Computed values

We ran PBEsol+DMFT on RhPt2 in I4/mmm and found that its long-time d-shell moment in the paramagnet (maximum over sites) is 0.248 Bohr magnetons, its largest instantaneous d-shell moment m_inst is 1.304 Bohr magnetons and its ratio of the quasiparticle effective mass to the band mass is 1.136.
When orthorhombic CsSnClBr2 in Amm2 is calculated with GGA-PBEsol, the calculated density is 4.067 g/cm³, the mean nearest-neighbour (NN) spacing is 3.045 angstrom, the lattice parameter a is 5.482 angstrom, the lattice constant b is 8.158 angstrom, the cell parameter along the c axis is 8.159 angstrom and the average distance between Sn and its 3 nearest neighbours is 2.788 angstrom.
When orthorhombic La2Cu2Zn4SiGe in Pmm2 (superlattice with 1/1 periodicity) is calculated with SOGGA, the volume per atom is 17.7 A^3/atom.
We ran PET-OMat-S+D3(BJ) (machine-learned potential) on a two-dimensional structure of HfSSe and found that its formation energy from the elements is -1.42 eV per atom.
We ran GGA-PBEsol on monoclinic BaSiGe in P2/c (superlattice with 2/2 periodicity) and found that its DOS within ~0.4 eV of E_F is 0.281 states/eV per atom, its Voigt–Reuss–Hill shear modulus is 33.85 GPa, its Hill Young's modulus E_H is 83.12 GPa, its Hill-averaged Poisson ratio is 0.228, its longitudinal wave velocity of the polycrystalline aggregate is 4.353 km/s and its aggregate shear-wave velocity V_S is 2.584 km/s.
We ran GGA-PBEsol on Ta2MoFe in P4/mmm and found that its B_0 is 240 GPa.
When trigonal CaSn2S3 in P-3m1 is calculated with HLE17, the average electron effective mass is 0.32 m0.
We ran HSE on MnCoFe2Al8 in P4/mmm (2 + 2 superlattice) and found that its magnetic moment is 0.15 Bohr magnetons per atom.
We ran HSE on triclinic ZnSnGePBi in P1 and found that its volume per atom is 25.0 A^3/atom.
When tetragonal MgZnC in P4/nmm (superlattice with 3/3 periodicity) is calculated with r²SCAN, the formation energy from the elements is 0.36 eV per atom.
We ran SevenNet-0 (machine-learned potential) on hexagonal MgLaCu2 in P63/mmc and found that its formation energy from the elements is -0.20 eV per atom.
When TiRh3 in Pm-3m is calculated with WC, the DOS within ~0.4 eV of E_F is 0.913 states/eV per atom.
We ran r2SCAN-L on cubic Li2YAg in F-43m (remark: doubtful: it includes the strain energy of another functional's geometry) and found that its formation energy from the elements is -0.03 eV per atom.
When orthorhombic TaCoMo in Imma (superlattice with 1/1 periodicity) is calculated with HSE (remark: doubtful: it includes the strain energy of another functional's geometry), the formation energy from the elements is 0.22 eV per atom.
In experiments on Ni3Si (Pm-3m), the formation enthalpy is -149 kJ/mol (298 K). We ran LAK on β1-trinickel silicide and found that its formation energy from the elements is -0.32 eV per atom.
We ran vdW-DF2 on Cr2TiTe4 in C2/m and found that its DOS within ~0.4 eV of E_F is 0.532 states/eV per atom, its spin polarisation in the vicinity of the Fermi level is 41.72 % and its largest single-site spin moment (m_max) is 3.216 Bohr magnetons.
We ran GGA-PBEsol on tetragonal TaMnO2F4 in P4/mmm (superlattice with 1/1 periodicity) and found that its DOS within ~0.4 eV of E_F is 0.126 states/eV per atom, its spin polarisation in the vicinity of the Fermi level is 44.89 % and its largest single-site spin moment (m_max) is 3.475 Bohr magnetons.
When InB2 in P6/mmm is calculated with HSE, the formation energy from the elements is 0.55 eV per atom.
In the lab, Fe3Ge (P63/mmc) shows a net moment of 1.64 μB/atom (give or take 0.09, at 5 K, by vibrating-sample magnetometry, on a polycrystal). We ran LDA on cubic Fe3Ge in Pm-3n and found that its magnetic moment is 1.50 Bohr magnetons per atom.
We ran MS-B86bl on monoclinic OsRuN4 in P2/m (superlattice with 1/1 periodicity) and found that its formation energy from the elements is 0.67 eV per atom.
Measurements on HgS (phase not stated) find a band gap of 2.0 eV (pigment vermilion). We ran WC on NaCl-type mercury sulfide and found that its calculated E_g is 0.00 eV.
When cubic Pd6SnPb in Fm-3m (superlattice with 1/1 periodicity) is calculated with r²SCAN (remark: doubtful: the k-mesh, or the interpolation on it, may be too coarse), the DOS within ~0.4 eV of E_F is 0.411 states/eV per atom.
When Ba2ZnHgO4 in P2/m (1 + 1 superlattice) is calculated with RS-DDH, the optical absorption threshold at 10 per micron is 5.525 eV, the reflectance R at λ = 589 nm is 7.739 %, the n(589 nm) is 1.771, the 589 nm extinction coefficient is 0.000, the n(193 nm) is 2.066 and the 193 nm extinction coefficient is 0.450.
We ran HSE on tetragonal SrCaTi2O6 in P4/mmm (superlattice with 2/2 periodicity) and found that its volume per atom is 11.6 A^3/atom.